Computed values

Crystal; Space group; System; experiment; Theory; Remark; Result
ordered Hf0.5Zr0.5O2; Cmmm, No. 65; -; -; HSE06; -; "computed direct band gap 5.30 eV; computed E_g^SOC 5.30 eV"
KPdNb3O9; Pnc2, No. 30; -; -; r2SCAN; -; "shear modulus 67 GPa; modulus of elasticity in tension 172 GPa"
AlZr12Sn2RuO32; Fmm2, No. 42; -; -; r2SCAN; -; "largest site-resolved magnetic moment 1.54 Bohr magnetons; magnetization 0.00 T; FM stabilisation energy against the most favourable competing order -1 meV per magnetic atom"
half-Heusler TiCoSb; F-43m; interstitial H; -; r2SCAN; -; "binding energy E_b of one inserted H atom -1.30 eV; volume occupied by a single inserted H atom 3.5 Å^3; H-induced change in net cell magnetic moment (one atom added) 0.79 Bohr magnetons"
Pb2ZnSi2O7; P42/mnm, No. 136; -; -; r2SCAN; -; static relative permittivity 20.6
ordered Rb2SrTa1.5Nb0.5O7; Amm2, No. 38; -; -; r2SCAN; -; K_0 96 GPa
NaSi3BO8; P-1, No. 2; (1-10) surface plane; -; r²SCAN+rVV10; -; "ionisation energy I at the semilocal level 7.57 eV; electron affinity at the semilocal level 1.57 eV"
tantalum tetratelluride (TaTe4); P4/ncc, No. 130; -; TaTe4 (P4/mcc): band gap = 0 eV (metallic, no gap); r2SCAN; -; computed energy band gap 0.00 eV
LiAlGeSiN4; I-4, No. 82; -; -; G0W0 with spin-orbit coupling; -; computed energy band gap 5.56 eV
Y2HfS5; Pbam, No. 55; -; -; HSE06; -; "computed direct band gap 1.17 eV; computed E_g^SOC 1.16 eV"
stannite Cu2HgGeS4; -; -; -; a search for surface states (r²SCAN); a narrow gap among heavy atoms, without spin-orbit coupling; "computed extent of unoccupied surface states into the band gap 0.00 eV; computed extent of occupied surface states into the band gap 0.00 eV; computed energy range of the band gap covered by surface states 0.00 eV"
Nb6AgBi; Cmcm, No. 63; (010) surface plane; -; RPBE; on (010), O next to Ag, H to Ag and Nb; "dissociative adsorption barrier of gas-phase H2O (RPBE) 2.01 eV; H2O dissociation TS energy (RPBE) 2.01 eV"
MgGa3As3Te; R3m, No. 160; -; -; r²SCAN+rVV10; -; formation energy per atom -0.46 eV per atom
Ta3ZnN; Cmcm; (130) surface; -; r2SCAN; -; adsorption energy of intact H2O (r²SCAN) -0.81 eV
Ca3SiO; P63/mmc, No. 194; -; -; r²SCAN+rVV10; -; "calculated density 2.12 g cm⁻³; formation energy ΔE_cp relative to the most competing phases 278 meV/atom; atomisation energy per atom 4.26 eV per atom"
K3Y3Sb4; I-43d; -; -; r2SCAN; -; formation energy per atom -0.62 eV per atom
Hf9N10; P2/m, No. 10; -; -; r2SCAN; -; magnetization M 0.00 Bohr magnetons per atom
Y2Ti2Si2O11; P21/c, No. 14; -; -; r2SCAN; -; magnetization M 0.00 Bohr magnetons per atom
Y2Hf3Ge4; Pnma, No. 62; -; -; r2SCAN; -; atomic volume 20.5 A^3/atom
Hf3Sn2O8; Pc, No. 7; -; -; r2SCAN; -; formation energy per atom -3.03 eV per atom
Ba2HfRuSiO3; P4/nmm, No. 129; (001) surface plane; -; r2SCAN; -; work function Φ 2.32 eV
Li4Mg4Ge3Se12; Pc, No. 7; -; -; r2SCAN; -; magnetization M 0.00 Bohr magnetons per atom
V9N4; R-3m, No. 166; -; -; r2SCAN; -; atomic volume 10.7 A^3/atom
Sr15Ag4O24; P2, No. 3; -; -; r2SCAN; -; atomic volume 15.2 A^3/atom
BiV3O9; P21, No. 4; -; -; r2SCAN; -; "calculated density 4.05 g cm⁻³; formation energy ΔE_cp relative to the most competing phases 31 meV/atom; atomisation energy per atom 5.50 eV per atom"
Cu2ZnSiTeS3; Cm, No. 8; -; -; HSE06; -; atomic volume 20.2 A^3/atom
InVI3; P63/mmc, No. 194; -; -; r²SCAN+rVV10; -; electron effective mass 0.77 mₑ
Li3GaGeSe5; Cc, No. 9; -; -; r²SCAN+rVV10; -; formation energy per atom -0.94 eV per atom
BaLa6Al2ThN6; Amm2; -; -; r2SCAN; -; formation energy per atom -1.23 eV per atom
TaNiAl; Cmcm; -; -; r2SCAN; the magnetic order is undecided; magnetization M 0.00 Bohr magnetons per atom
CsRb2CaH5; Immm, No. 71; -; -; r²SCAN+rVV10; -; formation energy per atom -0.41 eV per atom
PtBi2; I4/mmm; -; PtBi2 (Pa-3): volume = 25.09 Å³/atom (diffraction); r²SCAN+rVV10; -; atomic volume 24.9 A^3/atom